Compound	Space group	System	Functional	Remark	Result	measured
orthorhombic In₂GaP₂As	Immm, no. 71	at a pressure of 5 GPa	r2SCAN	-	maximum first-shell bond length around indium 2.764 angstrom; volume change -5.181 %	-
rhombohedral KInBr₃	R3, no. 146	-	LDA	-	average volume per atom 33.0 Å^3/atom	-
WCrPd6	Pmm2	-	HSE06	-	net magnetic moment μ 0.02 μB per atom	-
monoclinic CaFeRhP₂	C2, no. 5	-	MS2	doubtful: it includes the strain energy of another functional's geometry	total-energy difference E − E(ordered I4̄m2) -28.08 meV atom⁻¹	-
triclinic C₆H₆N₂O₂Te	P1̄, no. 2	-	r2SCAN+D3(BJ)	-	average volume per atom 11.4 Å^3/atom	-
IrAgZnGa	F-43m	-	PBEsol	-	softest optical mode frequency at q = 0 (negative if unstable) 108.0 cm^-1	-
monoclinic MgVF₆	C2/m, no. 12	-1% equibiaxial strain in (100)	HSE06	-	average volume per atom 13.8 Å^3/atom	-
cubic MnCo₂In	Fm3̄m, no. 225	at the lattice parameters of MnCo₂Al	r2SCAN	-	net magnetic moment μ 1.15 μB per atom	-
rhombohedral KTlCa₂Br₆	R3, no. 146	-	HSE06	-	average volume per atom 35.8 Å^3/atom	-
alpha-NbPd₃	-	-1.2% equibiaxial strain in (001)	PBEsol	-	average volume per atom 14.8 Å^3/atom	unstrained NbPd3 (I4/mmm): volume = 14.90 Å³/atom (diffraction)
tetragonal Ta₈Si	I4/mmm, no. 139	-	r2SCAN	-	E_f -0.09 eV atom⁻¹	-
La2PtAs2	P63/mmc	-3% biaxial strain in the (0001) plane	r2SCAN	-	average volume per atom 24.7 Å^3/atom	-